First-principles data

rhabdophane-type YPO₄ | r2SCAN meta-GGA | highest Γ-point phonon frequency without LO–TO splitting: 1133 cm^-1 | IR intensity ratio I_max(770–1250 cm⁻¹)/I_total(full spectrum): 39 % | band strength A of the most intense infrared absorption within 770–1250 cm⁻¹: 1787 km/mol per formula unit | summed intensity of all IR-active modes within 770–1250 cm⁻¹ per unit volume: 34.09 km/mol per Å³ | position of the strongest infrared absorption line in the range 770 to 1250 cm⁻¹: 1020 cm^-1; vs experiment: YPO4 (I41/amd): highest zone-centre phonon 1058 cm⁻¹ (Raman)
SrO₂ in Immm | r2SCAN meta-GGA | highest Γ-point phonon frequency without LO–TO splitting: 884 cm^-1 | position of the strongest Raman peak between 120 and 400 cm⁻¹: 222 cm^-1 | absolute Raman efficiency of the dominant line in the 120–400 cm⁻¹ window: 66.5 10⁻⁹ per cm and steradian | fraction of the full spectrum's integrated Raman intensity due to the strongest line from 120 to 400 cm⁻¹: 27 % | total Raman efficiency S_tot in the 120–400 cm⁻¹ window without LO lines: 101.6 10⁻⁹ per cm and steradian; vs experiment: SrO2 (I4/mmm): highest zone-centre phonon 865 cm⁻¹ (powder, Raman)
NaAgGa₆ in P4/mmm | r2SCAN meta-GGA | highest Γ-point phonon frequency without LO–TO splitting: 233 cm^-1 | frequency of the lowest-lying optical mode: 10 cm^-1 | Na vibrational wavenumber (in phase with its own images): 109.7 cm^-1
CaBe13 in Fm-3c | r2SCAN meta-GGA | highest Γ-point phonon frequency without LO–TO splitting: 717 cm^-1 | frequency of the lowest-lying optical mode: 217 cm^-1 | RMS phonon frequency: 505 cm^-1
LaCO in C2/m | r²SCAN+rVV10 | highest Γ-point phonon frequency without LO–TO splitting: 1919 cm^-1 | absolute Raman efficiency of the dominant line in the 120–400 cm⁻¹ window: 198.3 10⁻⁹ per cm and steradian | fraction of the full spectrum's integrated Raman intensity due to the strongest line from 120 to 400 cm⁻¹: 13 % | total Raman efficiency S_tot in the 120–400 cm⁻¹ window without LO lines: 904.3 10⁻⁹ per cm and steradian
Y₃Rh₆Ga₅ in Pmmn | r2SCAN meta-GGA | highest Γ-point phonon frequency without LO–TO splitting: 251 cm^-1 | frequency of the lowest-lying optical mode: 62 cm^-1 | Y vibrational wavenumber (in phase with its own images): 145.4 cm^-1
In2GeTe in I-42d | r2SCAN meta-GGA | highest Γ-point phonon frequency without LO–TO splitting: 243 cm^-1
Mn₂CrI₄Br₂ in C2/m | r2SCAN meta-GGA | highest Γ-point phonon frequency without LO–TO splitting: 232 cm^-1 | fraction of the total IR intensity in the strongest line: 34 % | band strength A of the most intense infrared absorption: 349 km/mol per formula unit | total IR intensity per unit volume: 3.41 km/mol per Å³
Ba₂GdCu₃O₆ in P4/mmm | r²SCAN+U | highest Γ-point phonon frequency without LO–TO splitting: 631 cm^-1 | fraction of the total IR intensity in the strongest line: 25 % | band strength A of the most intense infrared absorption: 1781 km/mol per formula unit | total IR intensity per unit volume: 39.96 km/mol per Å³
MgRuSn₄ in I4/mcm | r2SCAN meta-GGA | highest Γ-point phonon frequency without LO–TO splitting: 280 cm^-1
TiNbO₄ in I4₁md | r²SCAN+U | highest Γ-point phonon frequency without LO–TO splitting: 817 cm^-1 | fraction of the total IR intensity in the strongest line: 25 % | band strength A of the most intense infrared absorption: 2786 km/mol per formula unit | total IR intensity per unit volume: 160.45 km/mol per Å³
Na₃Cu₂GaO₆ in C2/m | r2SCAN meta-GGA | highest Γ-point phonon frequency without LO–TO splitting: 637 cm^-1
Cd(H₂PO₂)₂ in C2/c | r²SCAN+rVV10 | highest Γ-point phonon frequency without LO–TO splitting: 2442 cm^-1 | position of the strongest Raman peak between 120 and 400 cm⁻¹: 207 cm^-1 | absolute Raman efficiency of the dominant line in the 120–400 cm⁻¹ window: 32.6 10⁻⁹ per cm and steradian | fraction of the full spectrum's integrated Raman intensity due to the strongest line from 120 to 400 cm⁻¹: 5 % | total Raman efficiency S_tot in the 120–400 cm⁻¹ window without LO lines: 74.5 10⁻⁹ per cm and steradian
MgTaRh₂ in I4/mmm | r2SCAN meta-GGA | highest Γ-point phonon frequency without LO–TO splitting: 327 cm^-1 | frequency of the lowest-lying optical mode: 133 cm^-1 | RMS phonon frequency: 197 cm^-1
SrNi₂As₂ in I4/mmm | r2SCAN meta-GGA | highest Γ-point phonon frequency without LO–TO splitting: 240 cm^-1 | frequency of the lowest-lying optical mode: 17 cm^-1 | Sr vibrational wavenumber (in phase with its own images): 104.3 cm^-1
BeHCl in Cmc21 | r²SCAN+rVV10 | highest Γ-point phonon frequency without LO–TO splitting: 2072 cm^-1 | position of the strongest Raman peak between 120 and 400 cm⁻¹: 155 cm^-1 | absolute Raman efficiency of the dominant line in the 120–400 cm⁻¹ window: 44.0 10⁻⁹ per cm and steradian | fraction of the full spectrum's integrated Raman intensity due to the strongest line from 120 to 400 cm⁻¹: 13 % | total Raman efficiency S_tot in the 120–400 cm⁻¹ window without LO lines: 76.2 10⁻⁹ per cm and steradian
SrPdAs in P6₃/mmc | r2SCAN meta-GGA | highest Γ-point phonon frequency without LO–TO splitting: 222 cm^-1 | frequency of the lowest-lying optical mode: 62 cm^-1 | Sr vibrational wavenumber (in phase with its own images): 95.6 cm^-1
Li₂NiMn(PO₄)₂ in P2₁/m | r²SCAN+U | highest Γ-point phonon frequency without LO–TO splitting: 1134 cm^-1 | fraction of the total IR intensity in the strongest line: 19 % | band strength A of the most intense infrared absorption: 1625 km/mol per formula unit | total IR intensity per unit volume: 58.95 km/mol per Å³
As₄Se₃ in Pnma | r²SCAN+D4 | highest Γ-point phonon frequency without LO–TO splitting: 279 cm^-1 | fraction of the total IR intensity in the strongest line: 20 % | band strength A of the most intense infrared absorption: 41 km/mol per formula unit | total IR intensity per unit volume: 1.03 km/mol per Å³
BaPd₂In₂ in P2₁/m | r²SCAN+rVV10 | highest Γ-point phonon frequency without LO–TO splitting: 172 cm^-1 | frequency of the lowest-lying optical mode: 39 cm^-1 | Ba vibrational wavenumber (in phase with its own images): 82.4 cm^-1
K₂Ni₃F₈ in R3̄m | r²SCAN+U | highest Γ-point phonon frequency without LO–TO splitting: 428 cm^-1 | fraction of the total IR intensity in the strongest line: 36 % | band strength A of the most intense infrared absorption: 790 km/mol per formula unit | total IR intensity per unit volume: 11.26 km/mol per Å³ | frequency ω of the phonon with the highest infrared intensity: 375 cm^-1
B2 CoAl | r2SCAN meta-GGA | highest Γ-point phonon frequency without LO–TO splitting: 344 cm^-1 | frequency of the lowest-lying optical mode: 344 cm^-1 | RMS phonon frequency: 243.4 cm^-1
CaMgTl in P6̄2m | r2SCAN meta-GGA | highest Γ-point phonon frequency without LO–TO splitting: 215 cm^-1
barite-type KClO₄ | r2SCAN meta-GGA | highest Γ-point phonon frequency without LO–TO splitting: 1194 cm^-1 | IR intensity ratio I_max(770–1250 cm⁻¹)/I_total(full spectrum): 30 % | band strength A of the most intense infrared absorption within 770–1250 cm⁻¹: 630 km/mol per formula unit | summed intensity of all IR-active modes within 770–1250 cm⁻¹ per unit volume: 20.03 km/mol per Å³ | position of the strongest infrared absorption line in the range 770 to 1250 cm⁻¹: 1077 cm^-1